Simulation summary

1. Ge2OF2 (space group C2/m), -0.5% biaxial strain in the (001) plane: mBJ theoretical Eg 3.79 eV
2. WMo₃S₈ (space group #44), -1.5% strain applied along the [100] axis: GFN1-xTB (tight binding) theoretical Eg 1.60 eV
3. SbBN₂ (space group #156): LAK theoretical Eg 0.73 eV
4. MgAg₃ (space group #65): GGA-PBE theoretical Eg 0.00 eV
5. B₅N₂As₃ (space group #44), P = 4 GPa: GGA-PBEsol theoretical Eg 0.00 eV
6. BST50 (BaSrTi₂O₆) (space group #38), ε_biax = +3% in the (001) plane: HSE theoretical Eg 3.41 eV [experiment: Ba0.5Sr0.5TiO3 (alloy, Pm-3m): optical gap 3.05 eV (film, spin-coated at 5500 rpm on Si(100), annealed 850 C, reflectance Tauc plot)]
7. CO2 (space group P6222), at 9 GPa: LDA theoretical Eg 6.47 eV
8. Pt₂CoPdSi₈ (space group #166): LDA theoretical Eg 0.00 eV
9. rutile tin dioxide, P = 4 GPa: HSE06@PBE theoretical Eg 2.98 eV [experiment: SnO2 (rutile, P42/mnm) at ambient pressure: band gap 3.7 eV]
10. cubic cesium antimonide (space group #225), ε_biax = +1.6% in the (110) plane: PBE+D3(BJ) theoretical Eg 0.68 eV [experiment: unstrained Cs3Sb (DO3, Fm-3m): band gap 1.6 eV]
11. Co₂NiAl (space group #47): r2SCAN+rVV10 theoretical Eg 0.00 eV
12. PtSSe (space group #12), ε_biax = +4.5% in the (010) plane: LDA (remark: doubtful: the result may owe much to the strain of another method's geometry) theoretical Eg 0.00 eV
13. Ga₆Se₂Te₇ (space group #12): r2SCAN+rVV10 theoretical Eg 0.00 eV
14. magnesium oxide (MgO), ε_biax = +2.4% in the (111) plane: HSE06@PBE theoretical Eg 5.69 eV [experiment: unstrained MgO (Fm-3m): band gap 7.7 eV (direct, optical)]
15. Cu₂Tl₂SSe₃ (space group #5): PBE+D3(BJ) theoretical Eg 0.00 eV
16. MgCd₂ZnSe₄ (space group #156): r²SCAN theoretical Eg 1.58 eV
17. tantala (Ta₂O₅) (space group #139): GGA-PBE theoretical Eg 1.74 eV [experiment: Ta2O5 (Amm2): band gap 4.0 eV (powder, diffuse reflectance)]
18. HfSi₃O₈ (space group #5), fixed GeSi₃O₈ cell: r2SCAN+rVV10 theoretical Eg 5.86 eV
19. Ga₃AlO₆ (space group #146), +0.75% strain applied along the [0001] axis: HSE06@PBE theoretical Eg 5.03 eV [experiment: Al0.5Ga1.5O3 (alloy, monoclinic beta, C2/m): band gap 5.15 eV (film, XPS energy loss onset)]
20. BiSbS₃ (space group #5): r²SCAN theoretical Eg 1.53 eV
21. In5P3As2 (space group Cm): GGA-PBEsol (remark: doubtful: the gap is so narrow that the bands may be crossed or inverted) theoretical Eg 0.08 eV [experiment: In5P3As2 (alloy, F-43m): band gap 0.93 eV (film, 4 K, photoluminescence)]
22. B1 aluminum nitride, ε_biax = -3% in the (001) plane: HSE06@PBE theoretical Eg 5.76 eV [experiment: unstrained AlN (phase not stated): band gap 6.2 eV (298 K, second group's measurement, ±0.1 eV, optical absorption)]
23. SrSnTi₂O₆ (space group #123), P = 8 GPa: GGA-PBE theoretical Eg 1.47 eV
24. PbZnTe₂ (space group #187): HSE theoretical Eg 0.82 eV